DFT results

rhombohedral AlGa2InO6 (#146) by MACE-MPA-0 (machine-learned potential) → C44 73.66 GPa, VRH Poisson's ratio 0.300, longitudinal sound velocity v_l (polycrystalline) 7.002 km s⁻¹, transverse acoustic velocity v_T in polycrystalline form 3.745 km s⁻¹, Debye temperature derived from elastic moduli 571.5 K
zinc blende gallium phosphide by PBE+D3(BJ) → cell volume per atom 21 Å³ per atom; vs experimental value: volume 20.24 Å³/atom (diffraction)
SnGeSb2Te5 (Cm), (010) surface, 9.3 Å film by r2SCAN meta-GGA → electron work function 4.8 eV
PdNiInSb (Pmn21), (100) surface, 5.5 Å film by r2SCAN meta-GGA → D(E) averaged from about 0.2 eV below to about 0.2 eV above E_F 0.562 states/eV per atom